First-principles data

| Crystal | Symmetry | Functional | Result | experiment |
|---|---|---|---|---|
| N3OTi4 | Pm-3m, no. 221 | DFT (r2SCAN) | average volume per atom 9.5 A^3/atom | - |
| Se4Tl5 | P-3m1, no. 164 | DFT (r2SCAN) | logarithmic average phonon frequency ω_log in r2SCAN 6.3 meV; r2SCAN London penetration depth λ_L in the clean limit 99 nm; coherence length ξ of the defect-free superconductor calculated with the r2SCAN functional 649 nm; twice the first moment of the Eliashberg function α²F(ω) in r2SCAN 44 meV² | - |
| Cd2TiO4 | Pbam | hybrid DFT (HSE06) | ΔE_f -1.95 eV atom⁻¹ | - |
| MgNY3 | Pm-3m, no. 221 | DFT-PBEsol | ΔE_f -0.79 eV atom⁻¹ | - |
| Al4C4Si | I4/m, no. 87 | DFT (r2SCAN) | computed direct band gap 1.35 eV | Al4C4Si (hexagonal wurtzite-type Al4C4Si, P63mc): smallest direct gap 3.2 eV (phase modulated spectroscopic ellipsometry) |
| PdSe (palladium(II) selenide) | P42/m, no. 84 | DFT (r2SCAN) | computed bandgap 0.00 eV | band gap 0.2 eV (B34, polycrystal, thermal gap, n-type) |
| CaInN | Cmcm, no. 63 | r2SCAN+rVV10 | net spin moment 0.00 Bohr magnetons per atom | - |
| YPt4Ge12 | Im-3 | PBEsol, quasi-harmonic to first order | direction-averaged linear CTE at room temperature from PBEsol 12.4 10⁻⁶/K; linear thermal expansivity α averaged from 300 K to 1000 K using the PBEsol functional 12.9 10⁻⁶/K; PBEsol Grüneisen parameter γ at room temperature 2.05; PBEsol thermal pressure coefficient at room temperature 4.38 MPa/K | - |
| B2 thorium monotelluride | - | linear response in PBEsol | electron-phonon mass enhancement parameter λ 0.11 | - |
| Hg2InLi | P4/mmm, no. 123 | r2SCAN+rVV10, from the optical spectrum | plasma frequency ω_p of the free electrons 8.84 eV | - |
| P4Si2W | R3m, no. 160 | r2SCAN+rVV10 with independent particles and HSE06's gap, where absorption reaches 1 per μm | photon energy at α = 1 × 10⁴ cm⁻¹ 0.78 eV | - |
| HgPSe2S | P-1 | rev-vdW-DF2 | mass per unit volume 5.66 g/cm^3; E_compound − E_competing phases 14 meV/atom | - |
| Br9Cs3Ir2 | P63/mmc, no. 194 | DFT (r2SCAN) | net spin moment 0.00 Bohr magnetons per atom | - |
| Na8Ni3Ga4 | P4/nmm | r2SCAN+rVV10 | spectral bandwidth of optical hyperbolicity 0.00 eV; C* value in CIELAB colour space 15; lightness L* 86; CIE a* 3; CIE 1976 colour parameter b* 14; lowest plasma energy ħω_p over all polarisations 3.69 eV | - |
| NaTe | P63/mmc | r2SCAN+rVV10, for the best-conducting or the mean polarisation | interband onset energy (interband ε₂ = 1, best-conducting or average polarisation) 4.66 eV; energy ħω_pl of the lowest plasma resonance (highest-conductivity or mean polarisation) 3.94 eV | - |
| Al4C6Zr3 | R-3m, no. 166 | DFT (r2SCAN) | mass per unit volume 4.76 g/cm^3; E_compound − E_competing phases 33 meV/atom; E_coh 6.52 eV atom⁻¹; electronic DOS g(E_F) 0.15 per eV per atom | - |